First-principles data

PET-OMAD-S+D3(BJ) (machine-learned potential) run on ScVO4 in Cmcm, no. 63 finished: Θ_D (elastic) = 535.5 K
r²SCAN run on SrMg2InZn in I4mm finished: V/N = 26.0 Å^3/atom
GGA-PBEsol run on Pt3Al in Fm-3m finished: lowest q = 0 optical phonon frequency ν_opt (minus sign if imaginary) = 73.84 cm-1
r²SCAN run on CuAg3Si2Se6 in P1, no. 1, pressurized to 1.5 GPa finished: calculated band-gap energy = 1.05 eV
r²SCAN run on Mg4PtCuGe2 in P-6m2, no. 187 finished: mean density of states in a window of roughly ±0.2 eV centred on E_F = 0.311 states/eV per atom
r²SCAN run on wurtzite GaN in P63mc, no. 186 finished: lowest q = 0 optical phonon frequency ν_opt (minus sign if imaginary) = 136.7 cm-1, mean κ_lat (T = 300 K) = 246.8 W/mK, κ_L (⊥ c, 300 K) = 247.2 W/mK, c-axis lattice thermal conductivity at 300 K = 246.1 W/mK, isotopically pure lattice thermal conductivity κ_pure at 300 K, averaged over x, y and z = 344.3 W/mK; vs measured: thermal conductivity 2.2 W/(cm K), or 220 W/(m K) (n-type), thermal conductivity 2 W/(cm K), or 200 W/(m K) (single crystal, 1e+18 carriers per cm³, in the basal plane, 298 K, n-type, laser flash), thermal conductivity 2 W/(cm K) (single crystal, 1e+18 carriers per cm³, along c, 298 K, n-type, laser flash)
r2SCAN+D3(BJ) run on CH4 in I-43m, no. 217, pressurized to 2 GPa finished: lowest q = 0 optical phonon frequency ν_opt (minus sign if imaginary) = 269.4 cm-1
LDA run on Rb2LaBiTeS3 in Pm, no. 6 finished: ΔE_f = -1.33 eV per atom
r²SCAN run on Tl2PdCl3Br in Amm2, no. 38, ε_[001] = +1.6%, uniaxial finished: lowest q = 0 optical phonon frequency ν_opt (minus sign if imaginary) = 32.00 cm-1, ⟨ε_∞⟩ = 3.779, mean long-wavelength refractive index = 1.944
HSE run on InGaS2 in I4/mcm finished: ΔE_f = -0.68 eV per atom
r2SCAN+D3(BJ) run on CdFCl in R-3m, no. 166 finished: calculated band-gap energy = 3.70 eV
r²SCAN run on ordered Ge0.2Si0.8 in I-4m2, no. 119, pressurized to 0.5 GPa finished: lowest q = 0 optical phonon frequency ν_opt (minus sign if imaginary) = 89.18 cm-1
r²SCAN run on VRh3 in Pm-3m, -0.75% uniaxial strain along [111] finished: lowest q = 0 optical phonon frequency ν_opt (minus sign if imaginary) = 127.4 cm-1
GGA-PBEsol run on YbMn2Sb2 in P-3m1, no. 164 (remark: not the ground state) finished: ΔE_f = -0.12 eV per atom
HSE run on ordered Ge0.5Si2.5N4 in F-43m, no. 216, uniaxially strained by +1.6% along [111], zero transverse strain finished: calculated E_g^dir = 4.755 eV, energy difference ΔE with respect to the unstrained lattice = 5.064 meV per atom, longitudinal stress in uniaxial tension (+) or compression (−) = 11.88 GPa
GGA-PBEsol run on PbMoF6 in R-3 finished: v_t (polycrystal) = 1.198 km s⁻¹, Θ_D (elastic) = 145.2 K
HSEsol run on BaLa2O4 in Cmcm, no. 63 finished: V/N = 17.8 Å^3/atom
r2SCAN+SOC run on Sc2Ag2AlIn in Pm finished: V/N = 19.8 Å^3/atom
r2SCAN+D3(BJ) run on RbHS in Cmcm, no. 63, biaxially strained by +1% in the (001) plane finished: V/N = 25.4 Å^3/atom
optB88-vdW run on Ni5In in Cmmm finished: magnetization M = 0.23 μ_B/atom
r²SCAN run on Au5Sn in R32, no. 155 finished: ΔE_f = -0.01 eV per atom; vs measured: formation enthalpy -34.8 kJ/mol (ζ′, hcp)
r²SCAN run on Nb2CuCS2 in P3m1, no. 156 finished: a = 3.362 angstrom, c = 8.999 angstrom, density = 6.134 g cm⁻³, mean nearest-neighbor separation = 2.228 angstrom
BEEF-vdW run on N in P-1, no. 2 (remark: without LO-TO splitting) finished: highest-frequency Γ mode without LO–TO splitting = 2429 cm-1; vs measured: N2 (Pa-3): highest zone-centre phonon 2328 cm⁻¹ (Raman)
HSE06+D3(BJ) run on GeZr4S3Se7 in P3m1, on the lattice of HfZr4S3Se7 finished: calculated E_g^dir = 1.218 eV